Simulation summary

[PBEsol] NiZn13 (C2/m, monoclinic): volume = 13.7 A^3/atom
[r2SCAN] gallium(III) antimonide (I-4m2, tetragonal): volume = 23.4 A^3/atom
[r2SCAN] RuPt (Pmma): volume = 14.5 A^3/atom
[r²SCAN+D3(BJ)] Zr2Pt3S5Se5 (P3m1, trigonal): volume = 21.7 A^3/atom
[r2SCAN] rock-salt cadmium monosulfide (Fm-3m, cubic): volume = 20.3 A^3/atom [measured: CdS (F-43m): volume = 24.81 Å³/atom (diffraction)]
[r²SCAN+SOC] In3Ag2Co2Sb3 (P3m1, trigonal), uniaxial strain ∥ [1-100]: -1.2%: volume = 21.2 A^3/atom
[r2SCAN] Cu10AlCo (P-62m, hexagonal): volume = 11.7 A^3/atom
[PET-MAD-S 1.6 (machine-learned potential)] tungsten diarsenide (Cmc21, orthorhombic): volume = 17.2 A^3/atom